HgIn2Te4 in I-42m by r²SCANh → enthalpy of formation -0.4 eV/atom
K3NaSn3Se8 in P4/nbm by DFT (PBEsol) → enthalpy of formation -0.8 eV/atom
orthorhombic strontium bismuth niobium oxide by PBE+D3 → enthalpy of formation -2.3 eV/atom
HoAu3 in Pmmn by r²SCAN+D4 → enthalpy of formation -0.8 eV/atom
delafossite LaCuO2 in R-3m by BLYP → enthalpy of formation -2.5 eV/atom
Cu3PS4 in Pmn21 by DFT (PBEsol) → enthalpy of formation -0.3 eV/atom
L21 Co2TiAl by PBE+D3 → enthalpy of formation -0.7 eV/atom; vs lab value: formation enthalpy = -220 kJ/mol (powder, 298 K, high-temperature direct synthesis calorimetry)
Cu2Sb in P4/nmm by r²SCAN, corrected for spin-orbit coupling → enthalpy of formation 0.0 eV/atom; vs lab value: formation enthalpy = -11.7 kJ/mol (298 K)
Ni2NbAl in Fm-3m by AM05 → enthalpy of formation -0.4 eV/atom
A15 Nb3Ir by DFT (PBE) → enthalpy of formation -0.4 eV/atom
smithsonite (zinc(II) carbonate) in R-3c by BLYP → enthalpy of formation -1.4 eV/atom; vs lab value: formation enthalpy = -194.2 kcal/mol (precipitated)
rock-salt NaBr in Fm-3m by r2SCAN meta-GGA → enthalpy of formation -1.8 eV/atom; vs lab value: formation enthalpy = -361 kJ/mol (compiled standard enthalpy)